Computed values

With rMGGAC, we obtain for RbIO3 (rubidium iodate) (space group R3m, No. 160) a calculated smallest direct gap of 3.751 eV. In experiments on it, the band gap is 4.0 eV (powder).
Calculations on Au2In2Sb (space group P-3m1, No. 164) (-1.5% [11-20] uniaxial strain) with HSE06 hybrid DFT yield a volume of 24.2 Å³/atom.
Calculations on rock-salt calcium polonide with DFT-LDA yield a volume of 32.5 Å³/atom.
With HSE06 hybrid DFT, we obtain for MgCoGe (space group P4/nmm, No. 129) (+1.5% (001) biaxial strain, out-of-plane dimension fixed) a density of states within about 0.2 eV of the Fermi level of 0.310 states/eV per atom, an energy relative to the unstrained cell of 5.375 meV/atom and a mean in-plane stress, positive in tension of 3.636 GPa.
With DFT (PBEsol), we obtain for BaMg2Sb2 (space group I4/mmm, No. 139) a volume of 29.7 Å³/atom. When BaMg2Sb2 (P-3m1) is measured, the volume is 31.92 Å³/atom (diffraction).
Calculations on Sr2CaGaN3 (space group P4/mmm) (+5.4% shear strain between [110] and [001]) with DFT-LDA yield an energy relative to the unstrained cell of 5.451 meV/atom and a shear stress of 1.870 GPa.
With DFT (PBEsol), we obtain for In2C3N6 (space group C2/m, No. 12) (-1.5% [100] uniaxial strain) a lowest optical phonon at the zone centre (negative if imaginary) of 88.65 cm⁻¹.
With PET-MAD-S 1.6 (machine-learned potential), we obtain for Cd2Pb2S3Se (space group Pmm2, No. 25) (remark: without LO-TO splitting) a top optical phonon of 260 cm-1.
Calculations on LaLu3O6 (space group Pmn2_1, No. 31) (ε_biax = +2% in the (100) plane) with r2SCAN meta-GGA yield a lowest optical phonon at the zone centre (negative if imaginary) of 44.32 cm⁻¹, a mean electronic relative permittivity of 4.532 and a long-wavelength refractive index (mean over directions) of 2.129.
With DFT (PBEsol), we obtain for KTlO2 (space group R3m) an energy of formation of -1.10 eV/atom.
Calculations on RbAuS (space group Cmcm) with DFT (PBEsol) (remark: without LO-TO splitting) yield a top optical phonon of 329 cm-1.
With r²SCAN+D3(BJ)-ATM, we obtain for InGaB2N4 (space group Amm2, No. 38) (+3.6% [010] uniaxial strain) a volume of 9.4 Å³/atom.